DFT results

With r2SCAN, we obtain for monoclinic CdSe2Te2Zn3 (Pm) a formation energy of -0.67 eV per atom.
With r2SCAN, we obtain for Cs2CaTe2 (Ibam) a volume of 50.7 Å³ per atom.
Calculations on monoclinic Cl2PtS2 (C2/m) with vdW-DF3-opt2 yield a volume of 20.6 Å³ per atom.
With MS2, we obtain for LuCo2BGe (I4mm) (on the lattice of LaCo2BGe) a density of states within about 0.2 eV of the Fermi level of 0.527 states/eV per atom.
With rSCAN, we obtain for hexagonal InMnO3 (P63/mmc) (under 3 GPa pressure) a calculated band gap of 0.00 eV.
With MS0, we obtain for tetragonal O6RuTaV (P42nm) a largest spin moment on one atom of 0.995 μB.
With r2SCAN+D4+SOC, we obtain for TeSe3O12 (P2) (+1.5% shear strain between [001] and [010]) a calculated band gap of 1.64 eV.
With EV93, we obtain for MgGeN2 (R-3m) a calculated band gap of 2.88 eV. As measured, MgGeN2 (Pna21) has a band gap of 4.28 eV (film, optical transmittance).
Calculations on monoclinic lithium manganese(III) oxide (C2/m) with SCAN (remark: not the ground state) yield a net magnetic moment of 1.00 μB per atom.
With PBEsol, we obtain for triclinic Ba4Ca4GaSn3 (P1) a density of states within about 0.4 eV of the Fermi level of 0.821 states/eV per atom, a shear modulus (Hill average) of 10.86 GPa, a Young's modulus (Hill average) of 27.88 GPa, a highest zone-centre vibration of the computed cell of 170.8 cm⁻¹, an energy of mixing from BaCaGa and BaCaSn in the C2/m structure of -0.910 meV/atom and a Poisson's ratio (Hill average) of 0.284.
With AFQMC, we obtain for rhombohedral AuF2Li (R-3m) a cohesive energy of 3.664 eV/atom.
With rev-vdW-DF2, we obtain for rhombohedral As2CdPb2 (R-3m) a density of states within about 0.2 eV of the Fermi level of 0.292 states/eV per atom.
Calculations on rhombohedral Hg5STe4 (R3m) with PET-MAD-S 1.6 (machine-learned potential) yield a formation energy of -0.19 eV per atom.
Calculations on tetragonal CdGeSe4Zn (I-4) with PBEsol yield a hole mass (harmonic mean over directions) of 0.301 m_e, a shear modulus (Hill average) of 16.98 GPa, a Young's modulus (Hill average) of 43.60 GPa, a highest zone-centre vibration of the computed cell of 274.8 cm⁻¹, an energy of mixing from Cd2GeSe4 and Zn2GeSe4 in the I-42m structure of 1.419 meV/atom and a Poisson's ratio (Hill average) of 0.284.
Calculations on hexagonal HScTe (P-6m2) with PBEsol (remark: doubtful) yield a mean electron effective mass of 0.30 electron masses.
Calculations on tetragonal Au2GeHgTe4 (I-42m) with PBEsol yield a volume of 31.0 Å³ per atom.
With vdW-DF3-opt1, we obtain for tetragonal ClILi2 (I-42d) (biaxial ε∥ = +3%, (001) plane) an energy relative to the unstrained cell of 1.998 meV/atom and a mean in-plane stress, positive in tension of 0.410 GPa.
With rev-vdW-DF2, we obtain for WMoSn (I4/mmm) (-0.5% biaxial strain in the (001) plane) a density of states within about 0.2 eV of the Fermi level of 0.339 states/eV per atom.
Calculations on tetragonal AgIn2PS2 (I-4m2) (at the lattice parameters of AgIn2AsS2) with PBEsol+D3(BJ) (remark: doubtful: the gap is so narrow that the bands may be crossed or inverted) yield a calculated smallest direct gap of 0.062 eV.
Calculations on rhombohedral GaN7Sc6 (R-3) with r2SCAN (remark: without LO-TO splitting) yield a highest zone-center phonon frequency of 610 cm⁻¹.
Calculations on tetragonal MgP4Si2Zn (I-4) with HISS yield a calculated band gap of 2.32 eV.
With PBEsol, we obtain for SrZnInGe2 (Imm2) a resistivity at 300 K of 20.9 μΩ cm.
Calculations on Hf2SiN (P63/mmc) with PBEsol yield a volume of 14.5 Å³ per atom.
With PBEsol, we obtain for tetragonal CaOsPtSi2 (I-4m2) a bulk modulus of 150 GPa.
Calculations on tetragonal Al2B3N5 (I-4m2) (under 4 GPa pressure) with r2SCAN+D4 yield a volume of 7.4 Å³ per atom.
With MS-B86bl, we obtain for 2H-niobium disulfide (P63/mmc) (+1% uniaxial strain parallel to [11-20]) a density of states within about 0.2 eV of the Fermi level of 0.898 states/eV per atom.
With r2SCAN+D3(BJ), we obtain for monoclinic Ag2SSe3Y2 (Cm) (under 8 GPa pressure) a calculated smallest direct gap of 1.804 eV.
With r2SCAN+D3(BJ), we obtain for Ba2BiSbO2Te3 (Cm) a calculated band gap of 1.20 eV.
With PBEsol, we obtain for tetragonal Ru3Ta4W (P4/mmm) a calculated band gap of 0.00 eV.
With r2SCAN, we obtain for La4YSi2O12 (Cm) a volume of 13.9 Å³ per atom.
With PBEsol, we obtain for orthorhombic K2Li2SnTe4 (Fmm2) (remark: doubtful) a static dielectric constant of 10.9.
With r2SCAN, we obtain for tetragonal copper aluminum ditelluride (I-42d) a mean electronic relative permittivity of 8.575 and a long-wavelength refractive index (mean over directions) of 2.928. Experimentally, it has a refractive index of 3.3 (chalcopyrite).